First-principles data

Formula & Space group & Method & Remark & Computed VBM–CBM gap [eV] & experiment \\
\hline
tetragonal Ca1 Li2 S4 Si1 & No. 121 & an optimally tuned hybrid & - & 4.61 & - \\
monoclinic ordered SiTe0.5S0.5 & No. 11 & HSE06 with spin-orbit coupling & - & 0.43 & - \\
tetragonal copper mercury aluminum sulfide CuHg2AlS4 & No. 82 & r2SCAN+rVV10 & - & 0.51 & - \\
RbHS3 & P21 & HSE06 & - & 2.98 & - \\
rhombohedral C2 K1 O6 Sc1 & No. 148 & HSE06 & - & 5.80 & - \\
cubic copper scandium sulfide CuSc5S8 & No. 216 & an optimally tuned hybrid with spin-orbit coupling & - & 2.36 & - \\
BiIrSe & P213 & an optimally tuned hybrid with spin-orbit coupling & - & 0.83 & - \\
monoclinic manganese rhodium antimonide MnRhSb6 & No. 12 & r2SCAN & - & 0.00 & - \\
tetragonal thorium thallium hydride Th2TlH4 & No. 140 & HSE06 & - & 0.00 & - \\
monoclinic samarium manganese rhodium oxide Sm2MnRhO6 & No. 14 & HSE06 & 4f levels left out & 2.07 & - \\
monoclinic K1 P2 Sb1 Se6 & No. 4 & HSE06 & - & 2.58 & - \\
cubic indium bismuth arsenide In8BiAs7 & No. 216 & r2SCAN & - & 0.00 & - \\
rock-salt calcium telluride & - & PBE0 & - & 2.99 & optical gap = 4.1 eV \\
monoclinic Ba1 F1 S1 & No. 12 & r2SCAN+rVV10 & - & 2.73 & band gap = 2.7 eV (optical reflectance) \\
isokite (CaMg(PO4)F) & - & HSE06 & - & 7.69 & - \\
monoclinic KNbO2(SeO4)·H2O & No. 14 & HSE06 & - & 5.09 & - \\